Experimentally, In2Si2O7 (C2/m) has a volume of 11.89 Å³/atom (300 K, diffraction).
Task: estimate the DFT-PBE result for thortveitite-type In2Si2O7.
Answer: volume 12 Å³/atom

Task: estimate the DFT-PBE result for gamma-MoC [P-6m2].
Answer: volume 10 Å³/atom

Task: estimate the rev-vdW-DF2 result for In2 S2 Te1 [C2].
Answer: volume 26 Å³/atom

Task: estimate the MACE-MPA-0 (machine-learned potential) result for Ba2 Nb1 O6 Ti1 [Fm-3m].
Answer: volume 14 Å³/atom